DFT-r2SCAN gives MoAuAl (P4122) a total magnetic moment per atom of 0.00 μB/atom.

r2SCAN+rVV10 predicts that NiTaTe2 (Pmna) has a density ρ of 9.07 g/cm³, an E_hull (compound itself excluded from the hull) of -4 meV atom⁻¹, a cohesive energy of 4.98 eV/atom and a N(EF) of 0.41 per eV per atom.

r2SCAN+U with independent particles and HSE06's gap predicts that V2SiO4 (Fd-3m) (gap: HSE06, wavelength: 589, thickness: 500) has a variation of the optical absorption onset with polarisation of 0.35 eV, an optical absorption coefficient α at 589 nm of 0.00 per μm, a theoretical maximum solar cell efficiency for a film 500 nm thick of 3.2 %, an IPA optical dielectric constant of 4.21 and an Abbe no. of 16.8.

Experiment gives RbAlO2 (Fd-3m) a volume of 15.47 Å³/atom (diffraction). DFT-r2SCAN gives RbAlO2 (I-42d) a V/N of 15.5 Å^3/atom.

DFT-r2SCAN predicts that ordered Ba0.2Sr0.8O (I4/mmm) has a theoretical bandgap of 2.67 eV.

DFT-HSE06 gives Ac4Cu3IrO12 (P-1) a bandgap calculated with the HSE06 hybrid functional of 1.12 eV.

DFT-PBE predicts that LaFeGe3 (I4mm) has a theoretical bandgap of 0.00 eV.

DFT-r2SCAN predicts that LiCoGe2 (Cmcm) has a V/N of 14.2 Å^3/atom.

r2SCAN+U predicts that BaFeO2 (I4/mmm) has a V/N of 16.0 Å^3/atom.

PBEsol+DMFT at 600 K, paramagnetic predicts that NaSrTc2O6 (I-42m) (double counting: following, kelvin: 600) has a PM-state E_gap (DMFT) of 0.0 eV, a DMFT mass enhancement 1/Z of 2.4, a γ_DMFT per f.u. of 34.9 mJ/(mol K²), a maximum single-axis long-lived local moment of the paramagnetic phase from DMFT of 1.1 μ_B and a largest equal-time local moment along one axis in DMFT of 2.05 μ_B.

DFT-r2SCAN gives NbCoGe (Pnma) a modulus of elasticity in shear of 110.6 GPa and an E of 284 GPa.

DFT-r2SCAN predicts that TlNbO3 (C2/m) has a total magnetic moment per atom of 0.00 μB/atom.

DFT-PBE predicts that hexagonal Laves phase MgIr2 has a total magnetic moment per atom of 0.00 μB/atom.

r2SCAN+U+rVV10 predicts that K3Fe4Cl12 (Pm) has an E_form of -1.50 eV/atom.

DFT-r2SCAN predicts that Fe7RhH (I-4m2) has a density ρ of 8.25 g/cm³, a cohesive energy of 4.54 eV/atom and a N(EF) of 0.355 per eV per atom.

r2SCAN+rVV10 predicts that KNbSe2 (P63/mmc) has an E_form of -1.20 eV/atom.

r2SCANh gives Li2SiF6 (P312) a theoretical bandgap of 10.70 eV.

r2SCAN+U predicts that CsNiCl3 (Pm-3m) has a density ρ of 4.07 g/cm³ and an E_hull (compound itself excluded from the hull) of 91 meV atom⁻¹.

DFT-PBE gives Cs2AgVS4 (Fddd) a total magnetic moment per atom of 0.00 μB/atom.

DFT-r2SCAN predicts that BaGa2Sb2O7 (R32) has a V/N of 18.1 Å^3/atom.

DFT-r2SCAN predicts that Be3CH2 (P-62m) has a total magnetic moment per atom of 0.00 μB/atom.

DFT-r2SCAN gives Ca3La3Sb4 (Cmmm) a V/N of 32.4 Å^3/atom.

Measurements on Fe3P (I-4) find an ordered moment of 1.25 μB (for Fe, neutron diffraction) and a saturation magnetisation of 1.19 T (tetragonal, 293 K). DFT-r2SCAN predicts that Fe3P (I-4) has a largest atomic magnetic moment of 2.66 μ_B, a magnetic polarization J of 1.79 T, an absolute spin polarisation at the Fermi level of 37 % and an E(lowest non-FM order) − E(FM) of 49 meV per magnetic atom.

HSEsol gives AlSi4C4N (R3m) a theoretical direct gap Eg^dir of 4.02 eV and an E_hull (compound itself excluded from the hull) of 27 meV atom⁻¹.

DFT-PBE predicts that AgCuO2 (Pmmm) has an E_form of -0.36 eV/atom.

r2SCAN with spin-orbit coupling gives Cs3Bi (Fm-3m) an E_inv (r2SCAN, negative for inverted bands) of 1.02 eV.

DFT-r2SCAN predicts that U4MoSi3 (I4/mcm) has a density ρ of 12.02 g/cm³, a cohesive energy of 5.55 eV/atom and a N(EF) of 0.94 per eV per atom.

DFT-r2SCAN gives NbGaSb (P4/nmm) a density ρ of 8.16 g/cm³, a cohesive energy of 4.25 eV/atom and a N(EF) of 0.436 per eV per atom.

DFT-PBE gives Zr2TiIn (P4/mmm) a density ρ of 6.82 g/cm³, a cohesive energy of 5.19 eV/atom and a N(EF) of 0.89 per eV per atom.

DFT-r2SCAN gives Ti7Ru9Sn4 (I-4) an incompressibility of 209 GPa.

DFT-r2SCAN predicts that L10 MnIr (P4/mmm) has a largest atomic magnetic moment of 3.42 μ_B, a magnetic polarization J of 0.00 T, an absolute spin polarisation at the Fermi level of 0.0 % and an E(lowest non-FM order) − E(FM) of -184.2 meV per magnetic atom.

As measured, SbO2 (Pna21) has a volume of 12.81 Å³/atom (diffraction). r2SCAN+D3 predicts that SbO2 (P2/c) has a V/N of 13.0 Å^3/atom.